Computed values

According to r²SCAN, monoclinic GeMnNi₄Si₅ (Cm) has a mean atomic volume of 13.6 Å³/atom. According to PET-OMat-S (machine-learned potential), Mn substituting for Hf in Hf2GaAl3 (R-3m) (1 in 8) has a substitutional energy of 1.92 eV. At the HSE06 level, the (110) surface of orthorhombic Ag₂AuPt (Pmm2) (film 4.6 angstroms in thickness) shows a theoretical Eg of 0.00 eV. According to LDA, a neutral Pt vacancy (V_Pt) (next to 6 Se) in monoclinic Pt₂Se₃ (C2/m) (supercell of 30 atoms) has a density of states within about 0.4 eV of the Fermi energy of 0.462 states/eV per atom. According to r²SCAN, tetragonal Cu₅Rh₄ (I4/mmm) has an a-axis lattice constant of 7.861 Å and a unit cell dimension c of 3.677 Å. According to r2SCAN+D3(BJ), the (100) surface of tetragonal Ge₂SiSn₃ (I-4m2) (8.6 Å slab, dangling bonds saturated with H) has a surface formation energy with respect to the bulk and H₂ molecules of 0.483 J m-2. At the HSE12s level, the (010) surface of orthorhombic FeGaGe (Fddd) (film 8.5 angstroms in thickness) shows a magnetization M of 0.90 μB/atom. According to PBEsol, a Cd atom occupying a Ga lattice site (Cd_Ga) in orthorhombic Cu₆GaMn (Amm2) (1 in every 4 substituted) has a density of states within about 0.4 eV of the Fermi energy of 0.412 states/eV per atom, a total spin moment ms of the cell of 0.074 Bohr magnetons and a maximum atom-resolved spin moment of 3.650 Bohr magnetons. At the HSE06 level, Ba substituting for Sr (4-fold site) in Sr5Ag3 (Fmmm) (1 in 20) shows a substitutional energy of 0.09 eV. According to r2SCAN+SOC, an I atom occupying a Se lattice site (I_Se) (site 2 of 2) in rhombohedral GaS₃Se₄Y₈ (R-3m) (1 in every 8 substituted) has a density of states within about 0.4 eV of the Fermi energy of 0.351 states/eV per atom. According to EAM (force field), the (100) surface of monoclinic Au₂Cu₄Pt₃ (C2/m) (film 8.0 angstroms in thickness) has an E_surf of 2.09 J m-2. According to PBEsol, trigonal Co₂Fe₂NiPt (P-3m1) has a density of states within about 0.2 eV of the Fermi energy of 0.577 states/eV per atom, a spin polarization P close to the Fermi level of -44.24 % and a maximum atom-resolved spin moment of 2.742 Bohr magnetons. At the r²SCAN level, a neutral Ba vacancy (V_Ba) in tetragonal BaC₂Fe₂ (I4/mmm) (supercell of 25 atoms) shows a density of states within about 0.4 eV of the Fermi energy of 0.673 states/eV per atom. According to HSE06, a thin (100)-oriented layer of Ba₂S₃Sr (~11 Å slab cut parallel to the {110} planes of the cubic parent structure) has a theoretical smallest direct gap of 2.676 eV. According to N12, the (11-20) surface of trigonal Bi₂NiPt (P-3m1) (film 4.3 angstroms in thickness) (remark: doubtful: it includes the strain energy of another functional's geometry) has an E_surf of 0.50 J m-2. At the GAM level, the (11-20) surface of rhombohedral Co₃NiPt₃ (R3m) (film 6.6 angstroms in thickness) shows a magnetization M of 1.12 μB/atom. According to r²SCAN, a neutral Pd antisite on the Ti site (Pd_Ti) (next to 6 Al, 4 Pd and 4 Ti) in rhombohedral Al₂Pd₂Ti₃ (R-3m) (28-atom simulation cell, with respect to the elemental phases) has a formation energy of -1.03 eV. According to r²SCAN, C substituting for N in Ba3CrN3 (P63/m) (1 in 12) has an a-axis lattice constant of 8.331 Å, a unit cell dimension c of 5.466 Å, an average nearest-neighbor distance at the doped site of 1.759 Å and a volume change per atom of 0.468 %. According to rev-vdW-DF2, the (001) surface of Ba4GeBr4 (C2/m) (10.0 Å film) (remark: doubtful: it includes the strain energy of another functional's geometry) has an E_surf of 0.16 J m-2. According to r²SCAN, a Zr atom occupying a Hf lattice site (Zr_Hf) in rhombohedral HfPd₄Sc₃ (R-3m) (1 in every 4 substituted) has a density of states within about 0.4 eV of the Fermi energy of 0.716 states/eV per atom. At the HSE06 level, the (110) surface of tetragonal AgCu₃ (P4/mmm) (film 5.7 angstroms in thickness) shows an electron work function of 4.41 eV. According to EV93, B2 iron monoaluminide has a density of states within about 0.4 eV of the Fermi energy of 1.113 states/eV per atom, a spin polarization P close to the Fermi level of -69.81 % and a maximum atom-resolved spin moment of 0.780 Bohr magnetons. Experimentally, FeAl (Pm-3m) has an ordered moment of 0 μB (for Fe). According to r2SCAN+SOC, the (110) surface of cubic AuGeLa₂ (Fm-3m) (film 7.9 angstroms in thickness) has a theoretical Eg of 0.00 eV. At the r²SCAN level, the (110) surface of tetragonal NbRu₅Ti₄ (P4/mmm) (film 4.3 angstroms in thickness) shows a mean NN distance of 2.516 Å, a vertical distance between the film's topmost and bottommost nuclei of 2.219 Å and a shortest interatomic distance d_min of 2.491 Å.